Computed values

Within r²SCAN, Li$_3$CoH$_6$ in R$\bar{3}$, #148 (NM calculation) is found to have a density of 1.89 g/cm³ and a cohesive energy of 2.72 eV/atom.

B1 AgBr was studied in r²SCAN, where its net moment equals 0.0 μB per atom.

Within HSEsol, SrBiO$_2$Br in Cmcm, #63 is found to have a volume of 20 Å³ per atom. Measurements on it find a volume of 20.88 Å³/atom (diffraction).

Within r2SCAN+rVV10, antifluorite Na$_2$Se is found to have a computed gap's slope with the logarithm of the volume of -3.04 eV, a gap's slope with pressure of 111.4 meV per GPa and a computed least direct gap's slope with the logarithm of the volume of -3.04 eV.

Within HSE06, Ac$_2$MnPdO$_6$ in Fm$\bar{3}$m, #225 is found to have a largest atomic moment of 3.20 μB, a magnetisation of 0.05 T and a lead of parallel spins over the best other order of -228 meV per magnetic atom.

γ-MgH$_2$ in Pbcn, #60 was studied in r²SCAN, where its density equals 1.47 g/cm³, its energy above competing phases equals -263 meV/atom and its cohesive energy equals 2.39 eV/atom. When MgH2 (P42/mnm) is measured, the density is 1.44 g/cm³ and the cohesive energy is 2.27 eV per atom.

Within the Hubbard-I limit (on PBEsol, with multiplets scaled to measurement), EuSe$_2$ in I4/mcm, #140 is found to have a f ion's valence in the Hubbard-I limit of 2.

Within r²SCAN, CuBe$_2$AlSe$_4$ in Pc, #7 is found to have a density of 4.56 g/cm³, an energy above competing phases of 20 meV/atom and a cohesive energy of 3.98 eV/atom.

Within HSE06, NaCaYF6 in P3 is found to have a computed least direct gap of 9.95 eV.

Within rev-vdW-DF2, BC$_3$ in R$\bar{3}$m, #166 is found to have a volume of 10 Å³ per atom.

NaNbN$_2$ in R$\bar{3}$m, #166 was studied in PBE, where its volume equals 12 Å³ per atom.

Within r²SCAN, Cu3ZnAsO8 in R-3m is found to have a volume of 10 Å³ per atom.

CaLu$_2$Te$_4$ in P2/c, #13 was studied in r2SCAN+rVV10, where its computed band gap equals 1.0 eV.

Within PBE, Cs$_2$NaTlAs$_2$ in Ibam, #72 is found to have a density of 4.97 g/cm³, an energy above competing phases of -19 meV/atom and a cohesive energy of 2.13 eV/atom.

Y$_2$Mn$_6$O$_9$ in C2/m, #12 was studied in a learned potential, on a structure that the potential relaxed and DFT didn't, where its volume by a learned potential, on a structure that it relaxed and DFT didn't equals 12.57 Å³ per atom, its formation energy by a learned potential, on a structure that it relaxed and DFT didn't equals -2.556 eV per atom and its energy above rivals by a learned potential, on a structure that it relaxed and DFT didn't equals 57 meV per atom.

CoBrCl in I2$_1$2$_1$2$_1$, #24 was studied in r2SCAN+U, where its largest atomic moment equals 2.57 μB, its magnetisation equals 0.00 T and its lead of parallel spins over the best other order equals -23 meV per magnetic atom.